Task: estimate the SevenNet-l3i5 (machine-learned potential) result for ordered Ge0.375Si0.625 (I-42m, #121).
Answer: mean atomic volume 21.6 Å³/atom

Task: estimate the r2SCAN result for the (010) surface of USi (Pnma) (5.2 Å film).
Answer: net magnetic moment μ 1.10 μB per atom

Task: estimate the PBEsol result for Ge replacing In (Ge_In) (next to 2 In and 10 Sr) in Sr7In3O2 (P2/m, #10) (substituted fraction x = 1/6).
Answer: energy of substitution -0.02 eV

Task: estimate the r2SCAN result for the (100) surface of AgCuS (Pnma) (7.9 Å film).
Answer: calculated lowest direct band-gap energy E_dir 0.293 eV
Experimentally, bulk AgCuS (room-temperature orthorhombic (beta), Cmc21) has a band gap of 0.9 eV (optical diffuse reflectance).

Task: estimate the r2SCAN result for MgPd2Cu (C2/m, #12).
Answer: electronic DOS in a window of about ±0.4 eV centered on the Fermi energy 0.221 states/eV per atom

Q: What does HSE06 give for the (0 0 1) facet of orthorhombic potassium cyanide (Pmmn, #59) (10.5 Å thin film)?
A: The mean nearest-neighbour distance is 1.707 Å, the slab thickness d between the centres of the outermost atoms is 8.787 Å and the shortest interatomic distance is 1.166 Å.

Task: estimate the r2SCAN result for a substitutional Sb atom (Sb_Ag) in 2H-silver (with 3.12% antimony).
Answer: electronic DOS in a window of about ±0.4 eV centered on the Fermi energy 0.273 states/eV per atom

Task: estimate the HSE06 result for the (1 0 0) facet of Ir3RhIn4 (I4/mmm, #139) (9.1 Å thin film).
Answer: WF 4.81 eV

Q: What does r2SCAN give for Cu2ZnPbTe4 (Fmm2, #42)?
A: The electronic DOS in a window of about ±0.4 eV centered on the Fermi energy is 0.334 states/eV per atom.

Q: What does HSE06 give for CaF2-type uranium dinitride?
A: The calculated lowest direct band-gap energy E_dir is 1.793 eV.

Q: What does r2SCAN give for InAg8Te6 (P1, #1) (near pair) (remark: doubtful: the cells may differ in a second way, such as a distortion that only some of them made, so their differences needn't come from the stated change)?
A: The pair interaction energy (negative = attractive) is -0.392 eV.

Q: What does HSE06 give for the (001) surface of Pb2CdS3 (Immm) (12.1 Å film)?
A: The ionisation energy is 4.88 eV.

Q: What does r2SCAN give for Li2PbMnCl6 (R-3)?
A: The conduction-band effective mass is 1.15 mₑ.

Task: estimate the LDA result for WCr (Pm-3m, #221).
Answer: electronic DOS in a window of about ±0.2 eV centered on the Fermi energy 0.569 states/eV per atom and mean carrier speed at the Fermi energy 4.720 10⁵ m/s

Task: estimate the r2SCAN+D3(BJ) result for the neutral Ba vacancy (V_Ba) in Ba2AuO2Cl (R-3m, #166) (42-atom cell, μi = μi(pure element)).
Answer: formation energy E_f 7.92 eV

Q: What does PET-OMat-S (machine-learned potential) give for the neutral Zn vacancy (V_Zn) (next to 3 Se and 1 Te) in ordered Cd0.625Zn0.375Se0.25Te0.75 (R3m, #160) (48-atom cell, μi = μi(pure element))?
A: The formation energy E_f is 1.86 eV.

Q: What does optPBE-vdW give for AgCu9 (C2/m, #12)?
A: The electronic DOS in a window of about ±0.2 eV centered on the Fermi energy is 0.290 states/eV per atom.

Task: estimate the PBEsol result for Ba2MgSbO6 (Fm-3m, #225).
Answer: electronic DOS in a window of about ±0.4 eV centered on the Fermi energy 0.656 states/eV per atom

Q: What does r2SCAN give for Sr3Al2MoO9 (P-3m1)?
A: The unit-cell parameter a is 5.422 Å and the c lattice constant is 6.671 Å.

Task: estimate the r2SCAN+D3(BJ)-ATM result for Ga replacing Sn (Ga_Sn) in ordered HfSn0.5Ge0.5O4 (Pm, #6) (substituted fraction x = 1/4).
Answer: energy of substitution 1.70 eV

Task: estimate the PBEsol result for La5Cu4P4O4Cl2 (I4/mmm, #139).
Answer: electronic DOS in a window of about ±0.4 eV centered on the Fermi energy 0.169 states/eV per atom

Task: estimate the r2SCAN result for a neutral Ir interstitial in CaTi2Ir2 (I4/mmm) (25-atom cell, from the pure elements).
Answer: formation energy E_f 0.83 eV

Q: What does r2SCAN give for Cd substituting for Al in RuCuAl2 (Fm-3m) (1 in 16)?
A: The energy of substitution is 1.75 eV.

Q: What does vdW-DF-cx give for ordered Rb0.5K0.5HI2 (I422, #97)?
A: The polycrystalline transverse sound velocity is 1.193 km/s and the ΘD (elastic) is 120.9 K.

Q: What does HISS give for RbSnCl3 (Amm2)?
A: The calculated VBM–CBM gap is 1.39 eV.

Q: What does PBEsol give for S substituting for Se (site 1 of 2) in Ge5Se6 (C2/m) (5.56% S)?
A: The unit-cell parameter a is 6.625 Å, the unit-cell edge length b is 11.49 Å, the c lattice constant is 6.655 Å, the average distance from the dopant site to its 5 nearest neighbors is 2.638 Å and the change in average atomic volume is -0.483 %.

Task: estimate the r2SCAN+D4 result for Ba8BO15 (Cm).
Answer: highest spin moment of any atom 0.080 μ_B

Task: estimate the r2SCAN result for the (1 0 0) facet of TiVO4 (Pmma, #51) (7.6 Å thin film).
Answer: electronic DOS in a window of about ±0.2 eV centered on the Fermi energy 0.152 states/eV per atom, near-EF spin polarization 99.99 % and highest spin moment of any atom 1.234 μ_B

Task: estimate the LDA result for Ti3Rh2NiGaAl2 (Amm2) (remark: doubtful: the average over energy may be far from the value at the Fermi level itself, and can even change the other way).
Answer: electronic DOS in a window of about ±0.4 eV centered on the Fermi energy 0.579 states/eV per atom

Q: What does WC give for the (10-10) facet of Zr6VGa2 (P-62m, #189) (19.6 Å thin film) (remark: doubtful: it includes the strain energy of another functional's geometry)?
A: The surface formation energy is 1.80 J/m².

Q: What does HSE12s give for ordered Mg0.4Cd0.6S (I-4m2, #119)?
A: The calculated VBM–CBM gap is 2.96 eV.

Task: estimate the r2SCAN result for the (110) surface of MgHf2Zr (P4mm) (10.9 Å film).
Answer: electronic DOS in a window of about ±0.2 eV centered on the Fermi energy 1.099 states/eV per atom